Simulation summary

Crystal & Space group & Case & Functional & Result & experiment \\
\hline
Rb$_{2}$SrSnTe$_{4}$ (rubidium strontium tin telluride) & #121 & - & r2SCAN with the gap of HSE06, with independent particles & largest principal static electronic refractive index n(0) 2.46; oscillator energy in the single-oscillator model of refractive index dispersion 4.6 eV & - \\
Hg$_{3}$F$_{2}$ (mercury fluoride) & #43 & - & DFT-HSE06 & calculated band gap 0.47 eV & - \\
ordered Bi$_{2}$Te$_{1.5}$Se$_{1.5}$ & #160 & - & phonons at Γ and the response to a field (r2SCAN+D4) & ε$_{s}$ (AMSET input) 62.6; effective polar phonon frequency in energy units 18 meV & - \\
wollastonite (CaSiO3) & P-1 & - & r2SCANh & volume per atom 13.2 Å3/atom & volume = 12.56 Å³/atom (diffraction) \\
HfS$_{2}$ (hafnium sulfide) & #62 & - & DFT-r2SCAN & enthalpy of formation -1.57 eV per atom & - \\
Mg-Pd compound MgPd$_{2}$ & #62 & - & r2SCAN+rVV10 & shear modulus G 46 GPa; Young's modulus 124 GPa & - \\
ScAs3S6 & R-3 & - & DFT-HSE06 & calculated direct band gap 2.48 eV; calculated fundamental gap including spin–orbit effects 2.39 eV & - \\
HfZr3O & Pm-3m & - & DFT-PBEsol & net magnetization 0.00 μB/atom & - \\
Ba$_{3}$Sc$_{2}$F$_{12}$ (barium scandium fluoride) & #71 & - & DFT-r2SCAN & net magnetization 0.00 μB/atom & - \\
gamma-Si$_{3}$N$_{4}$ & #227 & - & DFT-r2SCAN & calculated direct band gap 4.05 eV & band gap = 5.05 eV (γ, spinel, direct) \\
Cs-Pt-Bi compound CsPt$_{2}$Bi$_{2}$ & #12 & - & r2SCAN+rVV10 & volume per atom 30.2 Å3/atom & - \\
Zr$_{4}$N (zirconium nitride) & #164 & (01$\bar{1}$2)-oriented surface & DFT-r2SCAN & work function 3.74 eV & - \\
Ti-Pd compound Ti$_{3}$Pd$_{4}$ & #139 & (114)-oriented surface & DFT-r2SCAN & surface formation energy 1.73 J m-2 & - \\
Zr$_{2}$NiAs (zirconium nickel arsenide) & #11 & - & linear response in r2SCAN & electron-phonon coupling strength 0.35 & - \\
CsCu$_{4}$Se$_{3}$ (cesium copper selenide) & #123 & - & DFT-PBEsol & net magnetization 0.00 μB/atom & - \\
ZnCo2O4 & Fd-3m & - & DFT-r2SCAN & enthalpy of formation -1.50 eV per atom & - \\